At the DFT-PBEsol level, CuCd4As3 [P-6m2] shows a V/N of 21.4 Å³ per atom.
At the DFT-PBEsol level, PbMg2Sr [P4/mmm, #123] shows a V/N of 29.6 Å³ per atom.
At the PBE+D3(BJ) level, Mo3NbSe4Te4 [P3m1, #156] shows a V/N of 22.1 Å³ per atom.
At the DFT-PBEsol level, Ta2MoHg [Fm-3m] shows a V/N of 17.5 Å³ per atom.
At the DFT-PBE level, InScGa2N4 [R3m, #160] shows a V/N of 11.1 Å³ per atom.
At the DFT (r2SCAN) level, AlIn3As4 [Amm2, #38] shows a V/N of 27.0 Å³ per atom.
As measured, Re (P63/mmc) has a volume of 14.71 Å³/atom (diffraction). At the r2SCAN+rVV10 level, face-centered cubic rhenium shows a V/N of 14.7 Å³ per atom.
At the MACE-MPA-0 (machine-learned potential) level, Ni2Co3Si10 [Immm, #71] (-1% equibiaxial strain in (001)) shows a V/N of 13.0 Å³ per atom.
In experiments on Se (P21/c), the volume is 29.81 Å³/atom (299 K, diffraction). At the DFT (LDA) level, elemental selenium (Se) [Pm-3m, #221] shows a V/N of 22.3 Å³ per atom.
According to DFT-PBEsol, CuPt-ordered GaInAs2 [R3m, #160] (ε_[0001] = +0.5%, uniaxial) has a V/N of 25.6 Å³ per atom.
At the PBE+D3(BJ) level, Ga2SeS [P-3m1, #164] shows a V/N of 23.0 Å³ per atom.
At the vdW-DF-C09 level, Ru3Ta [Pm-3m, #221] (ε_[110] = +0.5%, uniaxial) shows a V/N of 14.4 Å³ per atom.
When TiCo3 (Pm-3m) is measured, the volume is 11.38 Å³/atom (diffraction). According to DFT-PBEsol, L12 TiCo3 [Pm-3m] has a V/N of 11.1 Å³ per atom.
At the DFT-PBEsol level, Ga2Tl2SeTe3 [Fmm2, #42] shows a V/N of 28.5 Å³ per atom.
At the DFT-PBE level, Al3P2As [P3m1, #156] shows a V/N of 21.7 Å³ per atom.
At the DFT-PBE level, Sn8AuSb [C222, #21] (-2.4% equibiaxial strain in (001)) shows a V/N of 27.9 Å³ per atom.
At the PBE+D3 level, Al3PAs2 [Imm2, #44] (ε_[010] = -0.5%, uniaxial) shows a V/N of 22.4 Å³ per atom.
At the PET-OMat-S (machine-learned potential) level, ZnRu2Sr6O12 [C2/m, #12] (+1.5% equibiaxial strain in (001)) shows a V/N of 14.6 Å³ per atom.
According to DFT-PBEsol, W4Mo3 [C2/m] has a V/N of 15.6 Å³ per atom.
As measured, In3Cu7 (P-1) has a volume of 14.67 Å³/atom (diffraction). At the PET-OMAD-S (machine-learned potential) level, In3Cu7 [C2, #5] shows a V/N of 14.3 Å³ per atom.
At the DFT-PBEsol level, In3GaAsBi3 [Pmm2, #25] shows a V/N of 33.7 Å³ per atom.
As measured, unstrained SrAg2Si2 (I4/mmm) has a volume of 20.11 Å³/atom (diffraction). According to PET-MAD-S 1.6 (machine-learned potential), SrAg2Si2 [I4/mmm] (+2% biaxial strain in the (001) plane) has a V/N of 20.7 Å³ per atom.
At the DFT-PBEsol level, Sn4SiGe3 [P3m1, #156] (-1.5% equibiaxial strain in (0001)) shows a V/N of 27.4 Å³ per atom.
Experiment gives InTe (Fm-3m) a volume of 29.22 Å³/atom (diffraction). At the DFT (LDA) level, indium(II) telluride (InTe) [C2/m, #12] shows a V/N of 29.4 Å³ per atom.
At the DFT-PBE level, Li2TaNbO6 [R3] (-2.4% biaxial strain in the (0001) plane) shows a V/N of 10.5 Å³ per atom.
At the DFT (r2SCAN) level, ZrHfCaBaO6 [F-43m, #216] shows a V/N of 14.2 Å³ per atom.
According to DFT-PBEsol, NiCu3Al4 [Pmmm] (+3.6% uniaxial strain along [100]) has a V/N of 12.6 Å³ per atom.
Measurements on unstrained ZnCu (Pm-3m) find a volume of 12.77 Å³/atom (diffraction). According to DFT-PBE, β-brass (ZnCu) [Pm-3m, #221] (-1.2% equibiaxial strain in (110)) has a V/N of 12.9 Å³ per atom.
At the PET-OMat-S (machine-learned potential) level, GaAlCu2O4 [Imm2, #44] (+1% equibiaxial strain in (001)) shows a V/N of 10.9 Å³ per atom.
According to AM05, In4Al4P4Sb3As [R3m] has a V/N of 26.5 Å³ per atom.
At the rigid-ion Morse (force field) level, ilmenite zinc tin trioxide (+1.5% equibiaxial strain in (0001)) shows a V/N of 11.4 Å³ per atom.
According to DFT-PBE, Sn6CuAu2Pt3 [P-3m1, #164] has a V/N of 21.6 Å³ per atom.